corundum-type Ti2O3 (R-3c)
functional: rev-vdW-DF2
magnetic moment: 0.00 μB/atom

eulytite (bismuth orthosilicate)
functional: HSE06, corrected for spin-orbit coupling
theoretical direct band gap: 4.87 eV
measured: optical gap = 4.35 eV (single crystal, transmission cut-off wavelength)

gamma′-Ni3Al (Pm-3m)
functional: revPBE
unit-cell edge length a: 3.589 angstrom
measured: a = 3.57 Å (γ')

MnP-type cobalt monophosphide
functional: r²SCAN+D4
cell volume per atom: 11.2 A^3/atom
measured: volume = 11.66 Å³/atom (diffraction)

La2Zr2O7 (lanthanum zirconate) (Fd-3m, #227)
functional: vdW-DF2
E_f: -3.89 eV atom⁻¹
measured: formation enthalpy = -4102 kJ/mol, or -3.865 eV/atom (powder, 298 K, high-temperature oxide melt drop solution calorimetry)

CsTmCdTe3 (Cmcm), on the r2SCAN+rVV10 structure
functional: DD-RSH-CAM
remark: 4f levels left out
theoretical direct band gap: 2.65 eV
measured: band gap = 2.01 eV (orthorhombic)

TlAgTe2 (I-4m2, #119)
functional: revTPSS
cell volume per atom: 28.1 A^3/atom
measured: volume = 29.23 Å³/atom (diffraction)

FeOCl (iron oxychloride) (Pmmn, #59)
functional: RPBE
remark: it relaxed far from the starting structure
site-resolved spin magnetic moment of Fe: 3.52 μB